Calculated properties

Within DFT-PBEsol, orthorhombic WRe (Cmmm) (+2% biaxial strain in the (100) plane) (remark: doubtful: differences from other cells or methods may come from unequal k-meshes, smearings or other settings; without LO-TO splitting) is found to have an ω$_{max}$(Γ) of 191 1/cm.
monoclinic AuCuIn$_2$O$_4$ (C2/m) was studied in MACE-MPA-0+D3(BJ) (machine-learned potential) (remark: without LO-TO splitting), where its ω$_{max}$(Γ) equals 575 1/cm.
Within PET-OMat-S (machine-learned potential), Nb2HfO6 (P42/mnm) (remark: without LO-TO splitting) is found to have an ω$_{max}$(Γ) of 825 1/cm.
trigonal LiAgB$_2$Si$_2$ (P$\bar{3}$m1) was studied in PET-OMat-S (machine-learned potential) (remark: without LO-TO splitting), where its ω$_{max}$(Γ) equals 775 1/cm.
Ga2BAs3 (P3m1) (+2% biaxial strain in the (0001) plane) was studied in MACE-MPA-0 (machine-learned potential) (remark: without LO-TO splitting), where its ω$_{max}$(Γ) equals 428 1/cm.
hexagonal ordered Si$_{0.5}$Ge$_{0.5}$ (P6$_3$/mmc) (+1.2% uniaxial strain along [11-20]) was studied in GFN1-xTB (tight binding) (remark: without LO-TO splitting), where its ω$_{max}$(Γ) equals 388 1/cm. In the lab, Si0.5Ge0.5 (diamond-type random alloy, Fd-3m) shows a highest zone-centre phonon of 490 cm⁻¹ (film, 300 K, Raman scattering).
Within GFN1-xTB (tight binding), Ti3VWC5 (R3m) (remark: without LO-TO splitting) is found to have an ω$_{max}$(Γ) of 646 1/cm.
Within rVV10, hexagonal ordered GaTe$_{0.5}$Se$_{0.5}$ (P$\bar{6}$m2) (at 3 GPa) (remark: without LO-TO splitting) is found to have an ω$_{max}$(Γ) of 292 1/cm.
hcp Zr (+3% biaxial strain in the (10-10) plane) was studied in MACE-MPA-0 (machine-learned potential) (remark: without LO-TO splitting), where its ω$_{max}$(Γ) equals 85 1/cm.
Within MACE-MPA-0 (machine-learned potential), monoclinic LiCoF$_4$ (P2$_1$/c) (-3% uniaxial strain along [100]) (remark: not the ground state; without LO-TO splitting) is found to have an ω$_{max}$(Γ) of 527 1/cm.
Within DFT-PBEsol, tetragonal SrCdF$_4$ (P4/mmm) (remark: without LO-TO splitting) is found to have an ω$_{max}$(Γ) of 376 1/cm.
tetragonal Cu$_2$CdSiSe$_4$ (I$\bar{4}$) was studied in PET-OMAD-S (machine-learned potential) (remark: without LO-TO splitting), where its ω$_{max}$(Γ) equals 373 1/cm.